orthorhombic CaMgSi (Pnma), (001) surface plane, 8.2 Å slab by PBE -> electron affinity (EA) 2.5 eV
MnP-type PdGe, (010) surface plane, 7.2 Å slab by r²SCAN -> WF 4.6 eV
monoclinic Hf$_2$V$_2$CN$_3$ (C2/m) by PBEsol -> mean density of states in a window of roughly ±0.2 eV centred on E$_F$ 0.495 states/eV per atom
rhombohedral LiSbTiSnO$_6$ (R3) by WC (remark: doubtful: it includes the strain energy of another functional's geometry) -> ΔE$_{mix}$ vs. R3 LiSbSn$_2$O$_6$ and R3 LiSbTi$_2$O$_6$ 16.27 meV per atom
MgCd3I8, sheet by PBE -> ⟨d$_{NN}$⟩ 2.991 Å, z$_{max}$ − z$_{min}$ of the atomic positions 3.448 Å, length of lattice vector a 8.605 Å, Cd–neighbour distance averaged over the 6 closest atoms 3.032 Å, Mg–neighbour distance averaged over the 6 closest atoms 2.968 Å
trigonal MgZn$_3$O$_4$ (P3m1), (11$\bar{2}$0) surface plane, 4.9 Å slab by HSE06@PBE -> calculated smallest direct gap 3.655 eV; vs expt.: Mg0.25Zn0.75O (alloy, wurtzite, P63mc): band gap 3.8 eV (film, 300 K, optical absorption)
monoclinic InGaO$_3$ by HSE06@PBE -> calculated smallest direct gap 3.426 eV; vs expt.: band gap 3.3 eV (β-Ga2O3 type, approximate)
trigonal HfZrNbN$_3$ (P3m1), (11$\bar{2}$0) surface plane, 8.0 Å slab by r²SCAN (remark: doubtful: it includes the strain energy of another functional's geometry) -> surface energy 2.6 J/m²
trigonal CdZn$_3$O$_4$ (P3m1), $\mathrm{V_{O}}^{0}$ (site 4 of 4), 32-atom supercell, referenced to the pure elements by LDA (remark: doubtful: it includes the strain energy of another functional's geometry) -> formation energy E$_f$ 4.8 eV
rhombohedral InAlN$_2$ (R3m), $\mathrm{Se_{N}}$ (next to 1 Al and 3 In), 1 of 14 replaced by r²SCAN -> length of lattice vector a 3.349 Å, cell parameter along the c axis 16.87 Å, mean dopant-site bond length (CN = 4) 2.451 Å, relative change in volume per atom 5.695 %
rhombohedral ScInN$_2$ (R$\bar{3}$m), (11$\bar{2}$0) surface plane, 4.9 Å slab by PBE -> WF 4.0 eV
rhombohedral CaHfO$_2$F$_2$ (R3m), (11$\bar{2}$0) surface plane, 3.7 Å slab by HSE06@PBE -> ionisation energy 7.1 eV
SnGeO4 (I-4m2) by rigid-ion Morse (force field) -> V/N 12 Å^3/atom
orthorhombic Sn$_3$Si$_5$ (Cmm2) by PBEsol -> calculated gap between the highest occupied and lowest unoccupied levels 0.000 eV
tetragonal TaVC$_2$ (P4/mmm), (110) surface plane, 4.3 Å slab by PBEsol -> surface energy 1.8 J/m²
CdI2-type FeCl$_2$ by rev-vdW-DF2 -> V/N 20 Å^3/atom; vs expt.: FeCl2 (R-3m): volume 21.91 Å³/atom (diffraction)
rhombohedral InGaSe$_2$ (R3m) by PBE+D3(BJ) -> bulk elastic modulus 29 GPa
trigonal MgZnO$_2$ (P3m1), (11$\bar{2}$0) surface plane, 6.6 Å slab by revPBE -> electron affinity (EA) 3.4 eV
monoclinic Cu$_3$AlIn$_2$O$_6$ (C2/m) by PBE -> calculated bandgap energy 0.8 eV
cubic Sr (Im$\bar{3}$m), (001) surface plane, 11.7 Å slab by r²SCAN -> surface energy 0.4 J/m²
monoclinic In$_2$AlPAs$_2$ (Cm) by PBE+D3(BJ) (remark: doubtful: it includes the strain energy of another functional's geometry) -> formation energy from the elements -0.3 eV/atom
tetragonal WO$_3$ (P$\bar{4}$2$_1$m) by LDA -> calculated widest band gap in the vicinity of the Fermi level 1.044 eV, calculated gap between the highest occupied and lowest unoccupied levels 1.044 eV; vs expt.: WO3 (P21/c): band gap 2.8 eV (approximate)
orthorhombic HfTiSi$_4$ (Amm2), $\mathrm{Ga_{Si}}$ (site 3 of 4), 25% Ga doping by vdW-DF -> mean density of states in a window of roughly ±0.4 eV centred on E$_F$ 0.308 states/eV per atom
monoclinic MgGeO$_3$ (C2/m) by MACE-MPA-0+D3(BJ) (machine-learned potential) -> frequency of the lowest Γ-point optical mode (negative values denote imaginary frequencies) 101.2 cm^-1